Computed values

SiGe3 [P-4m2, No. 115]
functional: Tersoff (force field)
elastic Debye temperature: 412.9 K

SnPtS4 [P2/m, No. 10], As at the S position (next to 1 Pt and 2 Sn), 6.25% arsenic, -2.25% biaxial epitaxial strain on (001), i.e. {10-10} referred to the hexagonal parent cell
functional: PBE+D3(BJ)
lattice constant a: 5.182 Å
lattice constant b: 3.547 Å
lattice constant c: 6.365 Å
mean distance from the doped site to its 3 nearest neighbours: 2.642 Å
change in volume per atom: 0.700 %

InAlO3 [R3c, No. 161]
functional: SevenNet-l3i5 (machine-learned potential)
shear modulus (Hill average): 91.96 GPa
Young's modulus (Hill average): 233.2 GPa
elastic constant C11: 346.7 GPa
elastic constant C12: 144.8 GPa
elastic constant C13: 82.48 GPa
elastic constant C33: 238.8 GPa

Cd2ZnS3 [P3m1], Al substituting for Zn (site 1 of 2), 1 in 6
functional: DFT-PBE
substitution energy: 0.41 eV

marcasite CrSb2 (010), 16.9 Å thick
functional: DFT-PBEsol
surface energy: 1.07 J/m²

β-MnO2
functional: PW91
remark: not the ground state
largest spin moment on one atom: 2.643 μB
measured: ordered moment = 2.34 μB (for Mn)

SnSi2O6 [C2, No. 5], neutral missing O atom (site 2 of 3), 36-atom supercell, referenced to the pure elements
functional: SevenNet-l3i5 (machine-learned potential)
formation energy: 5.29 eV

TaNbN2 [Cm, No. 8], neutral antisite Ta on the Nb sublattice (site 2 of 2), 24-atom supercell, referenced to the pure elements
functional: DFT-r2SCAN
formation energy: 0.06 eV